With r2SCAN, we obtain for hexagonal TiPdGe (P-62m, no. 189) a G-modulus of 65.8 GPa and a tensile modulus of 174 GPa.
Calculations on orthorhombic Rb2CrSe2 (Ibam, no. 72) with r2SCAN yield a formation enthalpy of -1.07 eV/atom.
Experimentally, Rb3Sb2Br9 (P-3m1) has an optical gap of 2.48 eV (at an unstated temperature). Calculations on trigonal Rb3Sb2Br9 (P-3m1, no. 164) with HSE06 yield a computed energy band gap of 2.33 eV.
With r2SCAN, we obtain for trigonal K7NaBaCu (P-3m1, no. 164) a magnetic moment per atom of 0.00 μB/atom.
Calculations on orthorhombic SrScO3 (Pnma, no. 62) with PBE yield a magnetic moment per atom of 0.20 μB/atom.
With r²SCAN+rVV10, we obtain for monoclinic CsRbO (P2/m, no. 10) a magnetic moment per atom of 0.00 μB/atom.
Calculations on rhombohedral MgMn(CO3)2 (R-3, no. 148) with r²SCAN+U yield a magnetic moment per atom of 0.00 μB/atom.
Calculations on orthorhombic MnTaN2 (Cmcm, no. 63) with r2SCAN yield a ρ of 10.56 g/cm3, an atomisation energy per atom of 6.10 eV/atom and a total density of states (TDOS) at E_F of 0.131 per eV per atom.